## zinc-blende magnesium selenide (F-43m)
PET-OMAD-S (machine-learned potential) results
incompressibility: 44 GPa
lab value: MgSe (Fm-3m): bulk modulus 62.8 GPa (powder, energy-dispersive X-ray diffraction under pressure)